C1 Ge2 Si1 Sn4 (Amm2) | r2SCAN+SOC | cell volume per atom: 25.1 Å³/atom
RhNi2Al3 (P4/mmm) | r2SCAN-L | cell volume per atom: 12.3 Å³/atom
Ni1 Si2 (Fm3̄m) | SG4 | cell volume per atom: 13.0 Å³/atom [experiment: volume 13.17 Å³/atom (diffraction)]
In1 Li1 S1 Se1 (I2₁2₁2₁), under uniaxial strain of -3% in the [100] direction | PBEsol | cell volume per atom: 23.8 Å³/atom
Lu1 N1 O2 Ti1 (I2₁2₁2₁) | r2SCAN | cell volume per atom: 11.2 Å³/atom
Ga6NP4As (P3m1) | OFR2 | cell volume per atom: 18.9 Å³/atom
Cd1 Ni1 Rh1 Sc1 (F4̄3m) | HSE06 | cell volume per atom: 15.7 Å³/atom
As1 Mg1 Na1 (P4/nmm) | r2SCAN | cell volume per atom: 22.8 Å³/atom [experiment: volume 23.18 Å³/atom (diffraction)]
Ag2ZnGeS4 (I-42m) | optPBE-vdW | cell volume per atom: 22.4 Å³/atom
CsNaAu2F8 (Imm2) | PBEsol | cell volume per atom: 17.3 Å³/atom
La2 N1 Ni1 Pt1 (P4/mmm) | HSE06 | cell volume per atom: 19.6 Å³/atom
Au4 Pd1 Sn1 (C2/m) | PBEsol | cell volume per atom: 17.4 Å³/atom
C1 Ge5 (Imm2) | r2SCAN | cell volume per atom: 18.7 Å³/atom
MgTl2SiS4 (I-42m) | SCAN+rVV10 | cell volume per atom: 23.6 Å³/atom
Al1 Zr5 (Cmmm) | HSE06 | cell volume per atom: 21.8 Å³/atom
Br3 Cl1 H3 I2 Li3 (Cm) | r2SCAN | cell volume per atom: 25.9 Å³/atom